DFT (r2SCAN) gives Al₅InP₆ (C222) (remark: without LO-TO splitting) a highest zone-center phonon frequency of 449 cm⁻¹.
DFT (r2SCAN) predicts that ordered Ga₂.₅In₁.₅N₃As (P3m1) has a formation energy of -0.19 eV per atom.
DFT-PBEsol predicts that Zn₂Pt₂La (P4/mmm) has a formation energy of -0.77 eV per atom.
HISS gives InGa2BAs4 (R3m) (-1.6% biaxial strain in the (0001) plane) (remark: doubtful) a calculated band gap of 0.49 eV.
DFT (r2SCAN) predicts that Pd₃Sc₂Mg (P4/mmm) (at 10 GPa) has a lowest optical phonon at the zone centre (negative if imaginary) of 93.33 cm⁻¹.
hybrid DFT (HSE06) gives cuprite (Cu₂O) (under uniaxial strain of +1.5% in the [111] direction) a calculated smallest direct gap of 2.037 eV. Experiment gives unstrained Cu2O (Pn-3m) a band gap of 2.1 eV (direct).
PET-OMat-S (machine-learned potential) predicts that SnNbTiC (P3̄m1) has a lowest optical phonon at the zone centre (negative if imaginary) of 72.72 cm⁻¹.
DFT-PBEsol predicts that rutile SnO₂ (P4₂/mnm) (-0.75% isotropic strain within the (100) plane) has a lowest optical phonon at the zone centre (negative if imaginary) of 99.24 cm⁻¹, a mean lattice thermal conductivity at 300 K of 38.64 W/(m K), a lattice thermal conductivity across the c axis at 300 K of 32.18 W/(m K), a lattice thermal conductivity along the c axis at 300 K of 51.56 W/(m K) and a mean lattice thermal conductivity at 300 K with a single isotope of each element of 40.75 W/(m K). Experimentally, unstrained SnO2 (P42/mnm) has a thermal conductivity of 0.295 W/(cm K) (ceramic, 314.6 K, 98 wt% SnO2, bulk density 6.62 g/cm3) and a thermal conductivity of 98 W/(m K) (along c, 300 K). Experimentally, unstrained SnO2 (rutile, P42/mnm) has a thermal conductivity of 55 W/(m K) (in the basal plane).
EAM (force field) predicts that Mo₂Ti (Fd3̄m) has a volume of 17.6 Å³ per atom.
DFT-PBEsol predicts that CoKSe₂ (R3̄m) has a volume of 20.5 Å³ per atom.
hybrid DFT (HSE06) gives Cu4Zr2Se3S3 (Cm) a formation energy of -0.98 eV per atom.
DFT-PBEsol predicts that Cu₂NiNb (Pmmn) has a resistivity at 300 K of 31.2 μΩ cm.